How well do first-principles methods describe CsEr2Cu3S5 (Cmcm)?

Volume
- calculated, HSEsol: 20.19 Å³/atom
- calculated, r²SCAN: 20.78 Å³/atom
- expt.: 21.11 Å³/atom (diffraction)